First-principles data

RbLaF4 (space group P4/mmm) | PBEsol | atomic volume 18 Å³/atom [lab value: RbLaF4 (Pnma): volume 16.84 Å³/atom (295 K, diffraction)]
Ba2CrP2 (space group Ibam) | r2SCAN+rVV10 | crystallographic density D_x 4.58 g cm⁻³ | cohesive energy 4.04 eV per atom | D(E_F) 0.533 per eV per atom